Computed values

4H-SiC (space group No. 186); PBE+D3(BJ); volume: 10.4 Å³/atom; vs observed: SiC (24-layer polytype, R3m): volume 10.37 Å³/atom (diffraction)
Rh$_2$Sn (space group No. 62); DFT-r2SCAN; longest distance from Sn to its first shell of neighbours: 2.925 Å
BaFe$_2$SnO$_6$ (space group No. 146); SevenNet-0 (machine-learned potential); lowest optical phonon at the zone centre (negative if imaginary): 106.8 cm⁻¹
LaNbO4 (space group P-4m2), on the lattice of YNbO4; DFT-r2SCAN; theoretical band gap: 1.47 eV; vs observed: unstrained LaNbO4 (monoclinic fergusonite, C2/c): band gap 4.35 eV (powder, UV-vis diffuse reflectance)
MoSi2-type Au$_2$Al (space group No. 139), uniaxial [001] strain of -1%; revPBE; density of states within about 0.2 eV of the Fermi level: 0.242 states/eV per atom; mean Fermi velocity: 11.51 10⁵ m/s
TaSe$_2$, nanosheet; SevenNet-0 (machine-learned potential); energy of formation: -0.83 eV/atom
KLaZr$_2$O$_6$ (space group No. 121); DFT-r2SCAN; lattice constant a: 5.746 Å; lattice constant c: 8.416 Å; density: 5.455 g/cm³; mean distance to the nearest neighbour: 2.203 Å; shortest distance from Zr to its first shell of neighbours: 2.099 Å; longest distance from Zr to its first shell of neighbours: 2.104 Å
Nb$_3$WO$_8$ (space group No. 12), -2.25% isotropic strain within the (001) plane; DFT-r2SCAN; volume: 11.3 Å³/atom
Fe$_2$CoMn (space group No. 123); revTPSS; net moment: 1.93 μB/atom
SnGeSi2O8 (space group P1); DFT-PBE (remark: doubtful); hole mass (harmonic mean over directions): 5.973 m_e
CoNi2Si6 (space group P-3m1); GFN1-xTB (tight binding); volume: 14.4 Å³/atom
CoPt$_3$Ni$_2$Si$_3$ (space group No. 156); DFT-PBE; net moment: 0.22 μB/atom
Sc$_2$NbSbO$_8$ (space group No. 8); PBE0; theoretical smallest direct gap: 6.074 eV
BiVO$_3$ (space group No. 160); DFT-PBE; volume: 13.0 Å³/atom
ordered HgS$_{0.6}$Se$_{0.4}$ (space group No. 160), -1% isotropic strain within the (0001) plane; MACE-MPA-0+D3(BJ) (machine-learned potential); volume: 27.2 Å³/atom
HfCo$_5$NiGe$_6$ (space group No. 35), at a pressure of 5 GPa; DFT-PBEsol; net moment: 0.03 μB/atom